DFT results

Compound, Symmetry, System, Theory, Remark, Result, measured
ordered LaMg1.5Cd2.5, No. 38, -, MS2, -, density of states within about 0.2 eV of the Fermi level 0.668 states/eV per atom, -
ordered Ta0.75Nb0.25As0.75P0.25, No. 5, +2.4% equibiaxial strain in (001), DFT-PBEsol, -, calculated band gap 0.00 eV, -
Mo9PtNiCu, No. 99, +2.4% equibiaxial strain in (001), DFT-PBEsol, -, volume 14.6 Å³ per atom, -
Ba2YCu3O8, No. 123, P = 2 GPa, MACE-MPA-0 (machine-learned potential), -, volume 12.7 Å³ per atom, -
ordered Sr0.5Ba0.5RuO3, No. 123, -, DFT-PBEsol, -, energy of formation -1.89 eV per atom, -
BaSnP2O8, No. 12, -4.5% axial strain in the [010] direction, vdW-DF-C09, -, mean electron mass 0.70 electron masses, -
ordered Sn0.5Ge0.5, No. 119, "uniaxially strained by +3.6% along [110], zero transverse strain", DFT-PBE, -, "density of states within about 0.2 eV of the Fermi level 0.488 states/eV per atom; mean Fermi velocity 11.82 10⁵ m/s; uniaxial stress, positive in tension 3.598 GPa", -
vacancy-ordered double perovskite Rb2SnCl6, -, -, DFT-PBEsol, -, density 3.269 g/cm³; mean distance to the nearest neighbour 2.691 Å; lattice constant a 10.07 Å; mean distance from the Rb site to its 12 nearest neighbours 3.561 Å, a = 10.14 Å (powder X-ray diffraction)
Zr2Ti2CN3, No. 166, -0.75% equibiaxial strain in (0001), DFT-PBEsol, -, "density of states within about 0.2 eV of the Fermi level 0.321 states/eV per atom; energy relative to the unstrained cell 1.959 meV/atom; mean in-plane stress, positive in tension -3.795 GPa", -
monteponite (CdO), -, -, DFT-PBE, -, volume 13.7 Å³ per atom, volume 12.94 Å³/atom (diffraction)
Pb2ScTaO6, Pmm2, -, rev-vdW-DF2, -, density 8.871 g/cm³; mean distance to the nearest neighbour 2.064 Å; lattice constant a 4.039 Å; lattice constant b 8.164 Å; lattice constant c 4.180 Å; mean distance from the Sc site to its 5 nearest neighbours 2.073 Å, -
Sn2PNCl2, -, sheet, DFT-PBEsol, doubtful, electron affinity 5.08 eV, -
W2Ti2C3Si, P-3m1, +1.2% shear strain between [11-20] and [1-100], DFT-r2SCAN, -, density of states within about 0.4 eV of the Fermi level 0.381 states/eV per atom; energy relative to the unstrained cell 0.593 meV/atom; shear stress 1.492 GPa, -
ordered In0.4Ga0.6N, No. 160, -, GFN1-xTB (tight binding), -, elastic constant C44 36.79 GPa, -
Nb2CN, No. 74, -, DFT-PBEsol, -, density of states within about 0.4 eV of the Fermi level 0.367 states/eV per atom; energy relative to the P4/mmm order -13.83 meV/atom, -
ordered Cd0.5Zn0.5S, No. 187, -, DFT-HSE06, -, calculated smallest direct gap 0.978 eV, -
YGaAl2N4, No. 12, -, PET-OMAD-S (machine-learned potential), -, volume 10.1 Å³ per atom, -
Ag2PbTiO4, P-3m1, at 4 GPa, revPBE, -, net moment 0.09 μB per atom, -
Li8HfO6, No. 148, +1.6% equibiaxial strain in (0001), MACE-MPA-0 (machine-learned potential), -, volume 9.3 Å³ per atom, -
NbZrTi2O8, No. 115, -, DFT-PBEsol, -, largest spin moment on one atom 0.294 μB, -
Cd2AsI, -, sheet, PBE+D3(BJ), doubtful, ionization potential 4.21 eV, -
Mg3SnSi2N6, No. 157, +2% equibiaxial strain in (11-20), HSE06@PBE, -, calculated band gap 1.45 eV, -
Ti2NbN3, No. 164, +1.6% equibiaxial strain in (0001), PET-OMat-S (machine-learned potential), -, volume 10.2 Å³ per atom, -
Hf2N2O, No. 36, -, DFT-PBEsol, -, energy of formation -2.02 eV per atom, -
Al4AsSb3, Cm, -, PET-OMat-S (machine-learned potential), -, volume 28.4 Å³ per atom, -
rutile (TiO2), -, -0.8% axial strain in the [001] direction, GFN1-xTB (tight binding), -, "hole mass (harmonic mean over directions) 0.872 m_e; energy relative to the unstrained cell 0.482 meV/atom; uniaxial stress, positive in tension -2.051 GPa", "unstrained TiO2 (anatase, I41/amd): hole mass 0.8 m_e (298 K)"
β-Sn3N4, -, -, PET-MAD-S 1.6 (machine-learned potential), -, lowest optical phonon at the zone centre (negative if imaginary) 41.96 cm⁻¹, -
MnAs, No. 194, P63/mmc before relaxation, PET-OMat-S (machine-learned potential), -, energy relative to the Pnma structure 42.54 meV/atom, -
ordered Cd0.5Zn0.5O, No. 8, -4.5% equibiaxial strain in (001), DFT-r2SCAN, doubtful, energy relative to the unstrained cell 23.34 meV/atom, -
NaTi2CP, No. 99, -, DFT-PBEsol, -, energy of formation -0.39 eV per atom, -
marcasite FeS2, Pnnm, -, DFT-PBE, -, lowest optical phonon at the zone centre (negative if imaginary) 216.8 cm⁻¹, -
Cd3SSe2, Cm, -1% uniaxial strain along [001], DFT-r2SCAN, -, longest distance from Se to its first shell of neighbours 2.671 Å; mean transverse strain 0.322 %, -